With r2SCAN meta-GGA, we obtain for In3Al2P2Sb3 (R3m) a formation energy of -0.25 eV atom⁻¹.

With HISS, we obtain for tetragonal PdPtAgGa (I4/mmm) a lowest zone-center optical phonon frequency (negative if imaginary) of 82.77 1/cm.

Calculations on rhombohedral As2S2Se (R-3m) with TASK yield a conduction-band effective mass of 0.22 m0.

With r2SCAN meta-GGA, we obtain for trirutile MgTa2O6 (-1.5% biaxial strain parallel to (001)) a lattice parameter a of 4.653 Å, a lattice constant c of 9.279 Å, a volumetric mass density of 7.970 g cm⁻³, a mean nearest-neighbour (NN) spacing of 1.981 Å, a minimum distance from O to its nearest neighbors of 1.968 Å and a largest O–ligand distance in the first coordination shell of 2.096 Å. When unstrained MgTa2O6 (trirutile, P42/mnm) is measured, a = 4.713, c = 9.187 Å.

With PBEsol on HSE06 bands with spin–orbit coupling, we obtain for tetragonal BeZnSe2 (I-42d) a one-third of the trace of the electron mobility tensor at room temperature of 251.4 cm² V⁻¹ s⁻¹, an electron mobility in the ab plane at room temperature of 282.4 cm² V⁻¹ s⁻¹, a mobility of electrons parallel to the c axis at room temperature of 189.4 cm² V⁻¹ s⁻¹, a hole mobility μ_h at room temperature (averaged over directions) of 84.89 cm² V⁻¹ s⁻¹, an in-plane (ab) hole mobility at room temperature of 84.19 cm² V⁻¹ s⁻¹ and a hole mobility along the c axis at room temperature of 86.27 cm² V⁻¹ s⁻¹.

Calculations on orthorhombic In3PAs2 (Cmc21) with r²SCAN+SOC yield a mean atomic volume of 27.5 Å^3/atom.

With OFR2, we obtain for tetragonal CaNbP (P4/nmm) a density of electronic states g(E) within roughly 0.2 eV on either side of the Fermi level of 0.781 states/eV per atom.

Calculations on cubic Ni2Si (Fm-3m) with DFT-LDA yield a mean atomic volume of 11.7 Å^3/atom. Measurements on Ni2Si (P63/mmc) find a volume of 10.22 Å³/atom (diffraction).

With DFT (PBEsol), we obtain for monoclinic MgCu2SiSeTe3 (Cm) (+2.25% biaxial strain parallel to (001)) a strain energy per atom of 4.905 meV per atom and a half-trace of the in-plane stress tensor (compression negative) of 1.337 GPa.

Calculations on rhombohedral InAlPAs (R3m) ((0001) plane strained biaxially by +1%, remaining dimensions unchanged) with r2SCAN meta-GGA yield a mean nearest-neighbour (NN) spacing of 2.446 Å, a minimum distance from In to its nearest neighbors of 2.549 Å and a largest In–ligand distance in the first coordination shell of 2.652 Å.

With DFT (PBEsol), we obtain for Sr4NiPtCu2P4 (Imm2) (+1% biaxial strain in the (001) plane) (remark: without LO-TO splitting) a top zone-centre optical mode of 332 1/cm.

With mBEEF, we obtain for Ag2CdZn3AlGaS8 (P1) (remark: doubtful: it includes the strain energy of another functional's geometry) a mixing energy relative to Ag2CdZn3Ga2S8 and Ag2CdZn3Al2S8 in the P1 structure of 0.206 meV per atom.

With SCAN, we obtain for MgLa2Y (P4mm) (-0.8% biaxial strain in the (001) plane) a mean atomic volume of 32.3 Å^3/atom.

With r2SCAN meta-GGA, we obtain for orthorhombic CaGeO3 perovskite (-0.75% biaxial strain parallel to (100)) a mean atomic volume of 10.3 Å^3/atom. In experiments on unstrained CaGeO3 (Pnma), the volume is 10.32 Å³/atom (diffraction).

With MS1, we obtain for cubic Ba2OsH6 (Fm-3m) a formation energy of -0.59 eV atom⁻¹.

Calculations on antiperovskite Lu3AlC (Pm-3m) with r2SCAN meta-GGA yield a density of electronic states g(E) within roughly 0.2 eV on either side of the Fermi level of 0.116 states/eV per atom.

With optB88-vdW, we obtain for tetragonal Ir2CuZn (P4mm) (uniaxially strained by -0.75% along [100]) a mean atomic volume of 14.0 Å^3/atom.

Calculations on Sr2SbSnAs (P21/m) with PET-MAD-S 1.6 (machine-learned potential) yield a formation energy of -0.95 eV atom⁻¹.

Calculations on W2AlC (P63/mmc) (-0.75% biaxial strain in the (10-10) plane) with PET-MAD-S 1.6 (machine-learned potential) (remark: without LO-TO splitting) yield a top zone-centre optical mode of 616 1/cm.

With PET-MAD-S 1.6 (machine-learned potential), we obtain for monoclinic BaSr3Pt2I2 (Pm) a formation energy of -1.33 eV atom⁻¹.

With DFT (PBEsol), we obtain for orthorhombic GaAl2B2N5 (Imm2) a formation energy of -1.00 eV atom⁻¹.

With r²SCAN+SOC, we obtain for Ta6C3N (R3) a formation energy of -0.79 eV atom⁻¹.

Calculations on cubic NiSnGe (F-43m) with PBEsol+DMFT yield a max. long-lived d moment (PM state) of 0.044 μ_B, a largest instantaneous d-electron local moment of 0.969 μ_B and a quasiparticle mass enhancement of 1.120.

With LDA (VWN), we obtain for orthorhombic GeSi3 (Pmmn) (+3% biaxial strain parallel to (001)) (remark: doubtful: the gap is so narrow that the bands may be crossed or inverted) a theoretical smallest direct gap of 0.248 eV.

Calculations on trigonal Mo2STe3 (P-3m1) with LDA+SOC yield a theoretical E_gap of 0.00 eV.

With MACE-MPA-0 (machine-learned potential), we obtain for tetragonal KRbH2I4 (I422) a highest zone-center phonon frequency of the computed cell of 819.3 1/cm and a mixing energy relative to RbHI2 and KHI2 in the I4/mcm structure of 2.456 meV per atom.

Calculations on Ba2H2O2ClBr (P3m1) with AM05 yield a mean atomic volume of 22.6 Å^3/atom.

Calculations on tetragonal MgPtPd2 (P4/mmm) (+2% biaxial strain parallel to (001)) with vdW-DF-cx yield a mean atomic volume of 15.2 Å^3/atom.

With HSE06 hybrid DFT, we obtain for Sc2ZrSe4 (Cmmm) a density of electronic states g(E) within roughly 0.2 eV on either side of the Fermi level of 0.393 states/eV per atom.

With EV93, we obtain for Pb3Sc4O9 (R-3) (on the lattice of Ba3Sc4O9) a theoretical E_gap of 2.69 eV.

With DFT (PBEsol), we obtain for OsCuAl (P4/nmm) (remark: without LO-TO splitting) a top zone-centre optical mode of 325 1/cm.

With PET-OMat-S (machine-learned potential), we obtain for hexagonal close-packed Lu a mean atomic volume of 29.5 Å^3/atom. In the lab, it shows a volume of 29.69 Å³/atom (diffraction).